Calculated properties

Cd5Hg3S7Te in Cm by r2SCAN => volume per atom 26.8 A^3/atom
W2Co3Al3 in P4mm by r2SCAN => volume per atom 13.0 A^3/atom
Ti4GaSn in P-6m2, +1% biaxial strain in the (0001) plane by MS-PBEl => volume per atom 17.4 A^3/atom
SrZrNi2Sb2 in R3m by SevenNet-0 (machine-learned potential) => volume per atom 23.3 A^3/atom
Ta₂Mo₂S₇Te in P3m1, +0.5% [1-100] uniaxial strain by rev-vdW-DF2 => volume per atom 19.6 A^3/atom
CrAg3Te4 in Imm2 by PET-OMat-S (machine-learned potential) => volume per atom 30.8 A^3/atom
Cs₂NaFeClF₅ in I4mm by r2SCAN => volume per atom 18.9 A^3/atom
cubic NaNbO₃ by AFQMC => volume per atom 12.2 A^3/atom; vs expt.: volume 12.24 Å³/atom (diffraction)
Ag₃InAl₂Se₆ in I2₁2₁2₁ by r2SCAN => volume per atom 25.7 A^3/atom
YAlGeO₅ in Pbam, biaxial ε∥ = +1.5%, (010) plane by r2SCAN => volume per atom 10.8 A^3/atom
Ag₂CdSnSSe₃ in Aem2 by r2SCAN => volume per atom 27.3 A^3/atom
SnSi₈C in R3m by PET-OMat-S (machine-learned potential) => volume per atom 19.6 A^3/atom
LaCu₃O₄ in Pm-3n, at p = 4 GPa by r2SCAN => volume per atom 11.6 A^3/atom
Mn₂CoGe in P4/mmm, biaxial ε∥ = +1.5%, (001) plane by PBEsol => volume per atom 11.7 A^3/atom
CaLaSe₂ in P4/mmm, biaxial ε∥ = +0.75%, (001) plane by PET-MAD-S 1.6 (machine-learned potential) => volume per atom 27.7 A^3/atom
CO₂ in P4₂/mnm by rVV10 (remark: doubtful: two programs disagree under rVV10) => volume per atom 14.0 A^3/atom; vs expt.: CO2 (Pa-3): volume 14.82 Å³/atom (150 K, diffraction)